Cs3Nb5O14 (P31m) by HSE06 => calculated least direct gap 5.36 eV, calculated band gap with spin-orbit coupling 5.16 eV
C12H28N2O4Pd (P-1) by HSE06 => calculated least direct gap 4.81 eV, calculated band gap with spin-orbit coupling 4.71 eV
Br4Na2Pt (I4/mmm) by HSE06 => calculated least direct gap 2.78 eV, calculated band gap with spin-orbit coupling 2.57 eV, calculated least direct gap with spin-orbit coupling 2.65 eV
Ag2BiO3 (Pnn2) by GW (G₀W₀@r2SCAN) => calculated least direct gap 1.52 eV, quasiparticle weight at valence top 0.72, quasiparticle weight at conduction bottom 0.74, calculated band gap with spin-orbit coupling 1.48 eV, calculated least direct gap with spin-orbit coupling 1.48 eV [measured: optical gap 1.25 eV (roughly, at an unstated temperature, by spectroscopic ellipsometry, on a polycrystal), band gap 1.25 eV (orthorhombic Pnn2, ceramic, spectroscopic ellipsometry)]
Cl6FrOs (C2/c) by HSE06 => calculated least direct gap 2.30 eV
calcite-type BCrO3 by HSE06 => calculated least direct gap 4.30 eV
Al2O3 (C2/c) by HSE06 => calculated least direct gap 6.80 eV, calculated band gap with spin-orbit coupling 6.81 eV [measured: Al2O3 (sapphire, R-3c): band gap 8.86 eV (perpendicular orientation); Al2O3 (α, R-3c): band gap 8.8 eV (direct)]
Cl2H3K5 (C2/m) by HSE06 => calculated least direct gap 4.85 eV, calculated band gap with spin-orbit coupling 4.55 eV
MnPaAsO6 (P-31c) by HSE06 => calculated least direct gap 4.07 eV, calculated band gap with spin-orbit coupling 3.99 eV
NpPu2S6Tl2 (C2/m) by HSE06 => calculated least direct gap 1.85 eV
Hf3O8Sr2 (C2/m) by HSE06 => calculated least direct gap 6.15 eV, calculated band gap with spin-orbit coupling 5.95 eV, calculated least direct gap with spin-orbit coupling 6.13 eV
PbCu2(SeO3)2Br2 (Cmcm) by HSE06 => calculated least direct gap 2.97 eV, calculated band gap with spin-orbit coupling 2.71 eV
C2NaO6Rh (R-3) by HSE06 => calculated least direct gap 3.96 eV, calculated band gap with spin-orbit coupling 3.91 eV
CuF5Fr (Immm) by HSE06 => calculated least direct gap 2.57 eV, calculated band gap with spin-orbit coupling 2.49 eV
GeMgTe2 (R-3m) by HSE06 => calculated least direct gap 1.74 eV, calculated band gap with spin-orbit coupling 0.55 eV, calculated least direct gap with spin-orbit coupling 1.64 eV
Co2Mn3O8 (Pmn21) by GW (G₀W₀@r2SCAN) => calculated least direct gap 1.38 eV, calculated band gap with spin-orbit coupling 1.30 eV, distance between the two spins' valence tops 0.80 eV, distance between the two spins' conduction bottoms 0.13 eV, quasiparticle weight at valence top 0.60, quasiparticle weight at conduction bottom 0.67
CuFeLaO6Zn (Pc) by r2SCAN+U => calculated least direct gap 0.29 eV
AgGa2LiSe4 (I-4) by HSE06 => calculated least direct gap 2.31 eV, calculated band gap with spin-orbit coupling 2.25 eV [measured: Li0.5Ag0.5GaSe2 (alloy, I-42d): band gap 2.2 eV]
Ca2ClI3 (C2/m) by HSE06 => calculated least direct gap 4.91 eV, calculated band gap with spin-orbit coupling 4.45 eV, calculated least direct gap with spin-orbit coupling 4.60 eV
NaLiTlBr3 (P21/m) by HSE06 => calculated least direct gap 4.47 eV, calculated band gap with spin-orbit coupling 4.19 eV, calculated least direct gap with spin-orbit coupling 4.19 eV
strontium hexaaluminate (Al12O19Sr) by HSE06 => calculated least direct gap 6.55 eV, calculated band gap with spin-orbit coupling 6.55 eV [measured: band gap 7.6 eV (magnetoplumbite, approximate)]
K2BiScSe4 (P2/m) by HSE06 => calculated least direct gap 2.55 eV, calculated band gap with spin-orbit coupling 1.83 eV, calculated least direct gap with spin-orbit coupling 1.92 eV
Sr3EuN2Cl2 (Cm) by HSE06 => calculated least direct gap 1.44 eV
Cu3ZnV4O14 (P1) by r2SCAN => calculated least direct gap 1.41 eV